r²SCAN gives orthorhombic Hf2ZrN4 in Pnma a ρ of 9.78 g/cm³, a signed distance to the hull of all other phases (positive above) of -9 meV per atom and an E_coh of 7.23 eV per atom. r²SCAN predicts that rhombohedral LiTaTeO6 in R3 has a high-frequency dielectric constant ε∞ (r2SCAN) of 4.35. r²SCAN gives cubic Mn3SnC in Pm-3m a calculated VBM–CBM gap of 0.0 eV. r²SCAN predicts that tetragonal gallium(III) phosphate (GaPO4) in I-4 has a high-frequency dielectric constant ε∞ (r2SCAN) of 2.37. In the lab, GaPO4 (P3121) shows an electronic permittivity of 2.57 (optical). r²SCAN+rVV10 gives tetragonal GaGe2Bi in I-42d a cell volume per atom of 27 Å³ per atom. HSE predicts that ErTeI in Pmmn (remark: 4f levels left out) has a calculated Eg (direct) of 2.01 eV and a calculated fundamental gap including spin–orbit effects of 1.74 eV. G0W0 from r²SCAN predicts that LiGaO2 in Pna21 has a calculated difference between the direct and fundamental G0W0 band gaps without excitonic effects of 0.00 eV. r²SCAN+rVV10 predicts that AgGaTe2 in I-42d has a bulk elastic modulus of 49 GPa. As measured, AgGaTe2 (I-42d) has a bulk modulus of 35.7 GPa (chalcopyrite). r²SCAN gives tetragonal ZrTiAs in I4/mmm a cell volume per atom of 18 Å³ per atom. r²SCAN gives C15 LuFe2 in Fd-3m a ρ of 10.14 g/cm³, a signed distance to the hull of all other phases (positive above) of 5 meV per atom, an E_coh of 4.61 eV per atom and a N(EF) of 1.01 per eV per atom. HSE predicts that MgZnGe2As4 in I-4 has a calculated VBM–CBM gap of 1.2 eV. r²SCAN predicts that hexagonal ScCrC2 (20-21) in P63/mmc has an E_surf of 2.2 J m-2. r²SCAN+rVV10 predicts that tetragonal FeCo3Al2 (110) in P4/mmm has an E_surf of 2.6 J m-2. HSE gives delafossite copper aluminum dioxide in R-3m a cell volume per atom of 10 Å³ per atom. When CuAlO2 (R-3m) is measured, the volume is 10.04 Å³/atom (diffraction). r²SCAN predicts that tetragonal FeCo2 in I4/mmm has a maximum local magnetic moment of 2.99 μB, a magnetisation μ0M of 2.27 T, an abs(P(EF)) of 57 % and a min(E_non-FM) − EFM of 239 meV per magnetic atom. r²SCAN gives geversite (platinum diantimonide) a ρ of 10.59 g/cm³, a signed distance to the hull of all other phases (positive above) of -183 meV per atom, an E_coh of 4.12 eV per atom and a N(EF) of 0.04 per eV per atom. Measurements on it find a density of 10.964 g/cm³ (300 K). r²SCAN predicts that monoclinic Y3U2O10 in C2/m has a modulus of elasticity in shear of 77 GPa and a Young's modulus (Y) of 205 GPa. r²SCAN, from the Fermi surface gives tetragonal Pr2Ni2Cd in P4/mbm a mean intraband plasma frequency of 3.41 eV. perturbation theory (r²SCAN) gives orthorhombic cesium fluorosulfinate (CsSO2F) in Pnma an electronic contribution to the dielectric constant as entered in AMSET of 2.3. AMSET without the carriers' screening of phonons (r²SCAN's bands fitted to HSE06's, with spin-orbit coupling) predicts that orthorhombic BaCaSn in Pnma has a fraction of electron scattering due to polar phonons in the pure crystal at 600 K of 95 %, a best-to-worst-axis S²σ ratio at 600 K from AMSET, at the electron concentration that maximizes the best-axis S²σ of 5.0, a maximum n-type power factor along the best axis at 600 K (AMSET) of 13.5 μW/(cm K²), an electron conductivity σn at 600 K (10¹⁹ electrons/cm³, AMSET) of 73 S/cm and an AMSET-calculated mobility at 600 K for an electron concentration of 10¹⁹ cm⁻³ of 46 cm² V⁻¹ s⁻¹. HSE gives orthorhombic magnesium tetraboride (MgB4) in Pnma a BTE-calculated κ_latt in the direction of easiest heat flow at 300 K (DFT-HSE06) of 17.83 W m-1 K-1. HSE predicts that tetragonal LaZnPO in P4/nmm has a minimum vertical separation between the two lowest conduction bands near the CBM (HSE06, up to 5 eV) of 0.52 eV. r²SCAN+rVV10, with independent particles gives rhombohedral Ba2Rh3Sn in R-3m a thin-film extinction coefficient (k) at λ = 193 nm of 1.61 and a 193 nm refractive index (RI) of the film of 1.34. r²SCAN, with independent particles predicts that hexagonal Ba2Mg6Pb3 in P-62m has a thin-film extinction coefficient (k) at λ = 365 nm of 3.12 and a 365 nm refractive index (RI) of the film of 1.76. the RPA on formation and cohesion (on r²SCAN's orbitals) predicts that Pt2Si in I4/mmm has an ACFDT-RPA formation energy of -0.66 eV per atom and a cohesive energy in the random-phase approximation of 5.87 eV per atom. In experiments on it, the formation enthalpy is -213 kJ/mol (298 K). r²SCAN predicts that calcium-ferrite-type CaGa2O4 in Pnma has a bulk elastic modulus of 190 GPa. r²SCAN+rVV10 predicts that B2 FeCo has a cell volume per atom of 11 Å³ per atom. In the lab, it shows a volume of 11.66 Å³/atom (diffraction). HSE gives dreyerite (bismuth vanadium tetraoxide) a calculated VBM–CBM gap of 3.9 eV. r²SCAN gives trigonal VFe3Si2 in P-3m1 a maximum local magnetic moment of 1.40 μB, a magnetisation μ0M of 0.00 T, an abs(P(EF)) of 0.00 % and a min(E_non-FM) − EFM of -28 meV per magnetic atom. derived from AMSET without the carriers' screening of phonons (r²SCAN's bands fitted to HSE06's, with spin-orbit coupling), and from the phonons' Boltzmann equation (r²SCAN+rVV10) predicts that defect chalcopyrite zinc indium selenide has an n-type zT_max at 600 K with κ_lat extrapolated from 300 K of 0.102. r²SCAN+U with independent particles and r²SCAN+U's gap, at long wavelengths predicts that NiWO4 in P2/c has a long-wavelength birefringence in the independent-particle approximation of 0.139 and a n(0) (IPA) of 2.38. r²SCAN with independent particles and HSE06's gap, where absorption reaches 1 per μm gives monoclinic K2NaTlO3 in P21/c (gap: HSE06, wavelength: 250, thickness: 500) an E(α = 1 μm⁻¹) of 2.70 eV.